DFT results

Crystal; Space group; Case; lab value; Functional; Remark; Result
Zr6PtSn; Pm-3; (321) surface; -; r2SCAN meta-GGA; -; E_surf 1.78 J/m²
Zn3Ta2O8; C2/c; -; band gap 4.5 eV (powder, UV-Vis diffuse reflectance); DD-r2SCANH with spin-orbit coupling; -; calculated band gap 6.49 eV
TiMoGe; Pnma, orthorhombic; -; -; r2SCAN meta-GGA; -; "shear elastic modulus 97 GPa; modulus of elasticity in tension 247 GPa"
VFe14Ge; Pm-3m; -; -; r2SCAN meta-GGA; -; "shear elastic modulus 76 GPa; modulus of elasticity in tension 198 GPa"
La₃Ni₃Al(130); Cmcm, orthorhombic; no spin; -; r2SCAN meta-GGA; -; E_surf 0.93 J/m²
Cu₂ZnSiTe₂S₂; C2, monoclinic; -; -; r2SCAN meta-GGA; -; atomic volume 22.1 Å³ per atom
AgInTeSe; Cc, monoclinic; -; -; HSE06 hybrid DFT; -; calculated band gap 0.92 eV
cubic Laves phase YNi₂(100); -; no spin; -; r2SCAN meta-GGA; -; vacuum work function 3.23 eV
Ta2Cr2C3; R-3m; (10-14) surface; -; r2SCAN meta-GGA; -; E_surf 2.15 J/m²
Hf₂(CN₂)N₂; P3̄m1, trigonal; -; -; G0W0 with spin-orbit coupling; -; calculated band gap 3.73 eV
KCu₂VSe₄; Ama2, orthorhombic; -; volume 24.37 Å³/atom (293 K, diffraction); r2SCAN meta-GGA; -; atomic volume 24.8 Å³ per atom
Ca₃Ti₂O₇; Cmc2₁, orthorhombic; -; band gap 3.94 eV (single crystal, 300 K, optical absorption); G0W0 with the Bethe-Salpeter equation (from r2SCAN); -; "calculated G0W0+BSE optical gap 3.95 eV; lowest direct excitonic transition energy from G₀W₀ and the Bethe–Salpeter equation 4.01 eV; calculated excitonic binding energy entering the optical bandgap 0.51 eV"
HfSe₂Br₂; C2/m, monoclinic; -; -; G₀W₀@r2SCAN, before the exciton; -; calculated G₀W₀ quasiparticle gap (excitonic effects neglected) 2.51 eV
BaLa₂BeO₅; P2₁/c, monoclinic; -; -; HSE06 hybrid DFT; -; calculated band gap 5.41 eV
ScGa35N36; P3m1; -; -; r2SCANh; -; calculated band gap 3.19 eV
Mg₆Cu₂In(101̄1); P6̄2m, hexagonal; -; -; r2SCAN meta-GGA; -; E_surf 0.66 J/m²
BaV2O6; C222; -; -; r2SCAN meta-GGA; -; "calculated density 3.92 g/cm³; formation energy with respect to competing phases -13 meV per atom; atomization energy per atom 5.98 eV atom⁻¹"
Ba₄O₃; R3̄m, rhombohedral; -; -; r2SCAN+rVV10; -; "energy per unit area required to peel a layer from the bulk 68.2 meV/Å^2; exfoliation energy without dispersion correction 59.6 meV/Å^2"
Ca₈La; I4/mmm, tetragonal; -; -; r2SCAN meta-GGA; -; K_0 19 GPa
LiBa₄B₃N₆; Im3̄m, cubic; -; -; G0W0 with spin-orbit coupling; -; calculated band gap 3.76 eV
Ta₅Se₂; I4/mmm, tetragonal; scheme: MBD-FI, parts: layers; -; HSE06 without dispersion (on r2SCAN+rVV10's structures); -; HSE06 interlayer binding energy without van der Waals correction 2.4 meV/Å^2
BiZn₃₂Ta₁₅O₇₂; P3, trigonal; -; -; r2SCAN meta-GGA; -; formation energy from the elements -2.23 eV atom⁻¹
Nb₃W₅; R3m, rhombohedral; -; -; r2SCAN meta-GGA; -; atomic volume 16.5 Å³ per atom
pyrite-type PtBi2; Pa-3; -; -; r2SCAN+rVV10; -; "shear elastic modulus 35 GPa; modulus of elasticity in tension 94 GPa"
Ce₃PI₃(110); I4₁32, cubic; -; -; r2SCAN meta-GGA; -; E_ad (intact H₂, r2SCAN) -0.18 eV
HoRh₂Sn; I4/mmm, tetragonal; -; -; r2SCAN meta-GGA; -; atomic volume 17.7 Å³ per atom
BiMg3Cr8F48; P1; -; -; r2SCAN+U+rVV10; -; K_0 24 GPa
La₅AgTe₄; I4/m, tetragonal; -; -; r2SCAN meta-GGA; -; "calculated density 6.46 g/cm³; formation energy with respect to competing phases 17 meV per atom; atomization energy per atom 4.67 eV atom⁻¹; electronic DOS g(E_F) 0.51 per eV per atom"
YF3; P-3c1; -; -; r2SCAN meta-GGA; -; "shear elastic modulus 59 GPa; modulus of elasticity in tension 154 GPa"
Cs₂Pd₃S₄; Fmmm, orthorhombic; -; Cs2Pd3S4 (C2/m): volume 25.94 Å³/atom (diffraction); r2SCAN meta-GGA; -; atomic volume 27.0 Å³ per atom
KTi6O12; I4/m; -; -; r2SCAN meta-GGA; the magnetic order is undecided; magnetic moment per atom 0.05 μB per atom
silver gallium telluride(110); I4̄2d, tetragonal; -; -; HSE06, as a correction to r2SCAN+rVV10; -; "HSE06 ionisation potential (IP) 5.39 eV; depth of the HSE06 conduction band minimum below the vacuum level 4.16 eV"